Simulation summary

We ran SevenNet-0 (machine-learned potential) on monoclinic Ge3 N8 Si2 Sn1 in #6 (+0.8% uniaxial strain along [010]) and found that its V/N is 12.7 Å3/atom.
In the lab, unstrained V2O5 (Pmmn) shows a volume of 12.65 Å³/atom (diffraction). We ran DFT-PBE on α-V2O5 in Pmmn (+3% biaxial strain in the (100) plane) and found that its V/N is 13.8 Å3/atom.
We ran DFT-PBEsol on monoclinic Au-Al-Bi compound AuAl₂Bi₂ in #15 (-0.5% uniaxial strain along [001]) and found that its theoretical band gap is 0.00 eV.
We ran DFT-PBE on monoclinic manganese mercury selenide MnHgSe₂ in #8 (+1% uniaxial strain along [001]) and found that its unit cell dimension a is 7.361 Å, its b lattice parameter is 4.287 Å, its c lattice constant is 7.455 Å, its calculated density is 6.207 g/cm^3, its average nearest-neighbor distance is 2.569 Å and its shortest Mn–neighbor distance in the first coordination shell is 2.525 Å.
In experiments on unstrained ZnS (P63mc), the volume is 19.81 Å³/atom (diffraction). When hexagonal zinc sulphide (-1.6% biaxial strain in the (0001) plane) is calculated with PET-OMat-S (machine-learned potential), the V/N is 19.8 Å3/atom.
When orthorhombic tungsten molybdenum silicide W₂MoSi₆ in #21 (+1% biaxial strain in the (001) plane) is calculated with DFT-HSE06, the theoretical direct band gap is 0.856 eV.
Experimentally, BaZrO3 (Pm-3m) has a volume of 14.73 Å³/atom (diffraction). We ran DFT-PBEsol on cubic BaZrO3 in Pm-3m (started as Pm-3m) and found that its V/N is 14.6 Å3/atom.
We ran DFT-PBE on trigonal B1 Nb4 P1 S2 in #164 and found that its density of states N(E) averaged over approximately EF ± 0.2 eV is 0.514 states/eV per atom.